With r²SCAN, we obtain for Y3Ag2In9 (Immm) a volume of 24.1 A^3/atom.
With r²SCAN, we obtain for Ca4Ni3Ga (No. 25) a volume of 23.0 A^3/atom.
Calculations on SnBi2As3 (No. 139) with r2SCAN+rVV10 yield a volume of 25.6 A^3/atom.
With r²SCAN, we obtain for Ca2NiAl4Ge2 (No. 139) a volume of 18.9 A^3/atom.
As measured, V3Pd (Pm-3n) has a volume of 13.96 Å³/atom (diffraction). Calculations on A15 V3Pd (No. 223) with r²SCAN yield a volume of 13.8 A^3/atom.
Calculations on Cs2TlMn2Cl7 (No. 139) with r2SCAN+U+rVV10 yield a volume of 28.4 A^3/atom.
Calculations on NaPuCl6 (Fm-3m) with r2SCAN+rVV10 yield a volume of 36.5 A^3/atom.
Calculations on Cs2CdNiF6 (No. 225) with r2SCAN+U yield a volume of 16.1 A^3/atom.
With r2SCAN+rVV10, we obtain for CaMgCdCl6 (No. 163) a volume of 24.2 A^3/atom.
With r²SCAN, we obtain for Hf2IrCu (No. 225) a volume of 17.1 A^3/atom.
With r²SCAN, we obtain for Ac2H4Se (No. 166) a volume of 17.4 A^3/atom.
With r²SCAN, we obtain for ZrFeRuSn (No. 216) a volume of 16.5 A^3/atom.